Q: What does PET-OMat-S (machine-learned potential) give for Mg2Pb (space group Fm-3m)?
A: The volume is 27.5 Å³/atom.
Experimentally, Mg2Pb (Fm-3m) has a volume of 26.38 Å³/atom (293 K, diffraction).